First-principles data

Q: What does DFT (PBEsol) give for KY2CuS4 (Cmcm)?
A: The theoretical E_g is 0.87 eV.

Task: estimate the hybrid DFT (HSE06) result for LiAl(CO3)2 (C2/c).
Answer: total magnetic moment per atom 0.00 Bohr magnetons per atom

Task: estimate the r2SCAN+U result for LiCuVF7 (P-1) (element: Li).
Answer: energy above the convex hull with all lithium removed 82 meV atom⁻¹

Task: estimate the r2SCAN+U result for Li4Cr3F12 (P-1) (remark: the magnetic order is undecided).
Answer: total magnetic moment per atom 0.53 Bohr magnetons per atom

Task: estimate the DFT (r2SCAN) result for CaCoC (P42/mmc).
Answer: average volume per atom 16.4 Å^3/atom

Task: estimate the DFT (PBE) result for V2Ru3Ge2 (R3m).
Answer: ρ 8.85 g/cm^3, decomposition energy ΔE_d (compound minus competing phases) 23 meV atom⁻¹, cohesive energy per atom 5.83 eV per atom and D(E_F) 0.12 per eV per atom

Task: estimate the DFT (r2SCAN) result for Zr6Fe6Co16Al (Fm-3m).
Answer: total magnetic moment per atom 1.16 Bohr magnetons per atom

Q: What does DFT (r2SCAN) give for GdRhSi3 (I4mm)?
A: The ρ is 6.73 g/cm^3, the decomposition energy ΔE_d (compound minus competing phases) is -11 meV atom⁻¹, the cohesive energy per atom is 5.50 eV per atom and the D(E_F) is 0.31 per eV per atom.

Q: What does DFT (r2SCAN) give for YNiAlB (Cmcm)?
A: The incompressibility is 134 GPa.

Q: What does r2SCAN+rVV10 give for Cs2TlCuF6 (Fm-3m)?
A: The max. atomic moment is 1.09 Bohr magnetons, the μ_0M_s is 0.00 T and the energy of the lowest non-ferromagnetic order relative to the ferromagnetic state is -73 meV per magnetic atom.

Q: What does DFT (r2SCAN) give for Ir2Cu (P-6m2)?
A: The average volume per atom is 13.5 Å^3/atom.

Task: estimate the DFT (PBE) result for Cs4BaMnSe4 (I-4).
Answer: max. atomic moment 4.17 Bohr magnetons, μ_0M_s 0.00 T and energy of the lowest non-ferromagnetic order relative to the ferromagnetic state -1 meV per magnetic atom

Task: estimate the DFT (PBE) result for MnNiP (P-62m).
Answer: ρ 6.96 g/cm^3, decomposition energy ΔE_d (compound minus competing phases) -27 meV atom⁻¹, cohesive energy per atom 4.60 eV per atom and D(E_F) 0.46 per eV per atom

Q: What does DFT (r2SCAN) give for SrCa(CO3)2 (P21)?
A: The total magnetic moment per atom is 0.00 Bohr magnetons per atom.

Task: estimate the r2SCAN+rVV10 result for Cu3O4 (C2/m).
Answer: theoretical minimum direct band gap 0.38 eV

Task: estimate the DFT (r2SCAN) result for CaCoN (P21/c).
Answer: average volume per atom 13.6 Å^3/atom

Q: What does r2SCAN+rVV10 give for neodymium orthotantalate (Cmc21)?
A: The incompressibility is 143 GPa.

Q: What does DFT (r2SCAN) give for Mn3FeIr6 (Pmma)?
A: The max. atomic moment is 3.51 Bohr magnetons, the μ_0M_s is 0.00 T, the magnitude of the spin polarization at the Fermi level is 0.0 % and the energy of the lowest non-ferromagnetic order relative to the ferromagnetic state is -223 meV per magnetic atom.

Task: estimate the hybrid DFT (HSE06) result for aluminum oxide hydroxide (Fdd2).
Answer: average volume per atom 6.9 Å^3/atom
Experimentally, AlO(OH) (Pnma) has a volume of 7.37 Å³/atom (diffraction).

Q: What does a learned potential, which relaxed it where DFT didn't give for Na2MnIrO6 (R3)?
A: The MLIP-optimized volume is 11.72 Å^3/atom, the formation energy E_f from a purely MLIP-based relaxation is -1.414 eV per atom and the ML-predicted energy above hull at the ML-relaxed geometry is 28 meV atom⁻¹.

Q: What does the RPA on formation and cohesion (on PBEsol's orbitals) give for TiAl2Si (I4/mmm)?
A: The RPA cohesive energy is 4.14 eV per atom.

Q: What does r2SCAN+rVV10 give for Th2C2Br (C2/m)?
A: The formation energy per atom is -0.91 eV per atom.

Task: estimate the DFT (r2SCAN) result for Ru2TaIn (Fm-3m).
Answer: formation energy per atom -0.43 eV per atom

Q: What does DFT (r2SCAN) give for Mg3Ti6C2N7 (I41/a)?
A: The formation energy per atom is -1.42 eV per atom.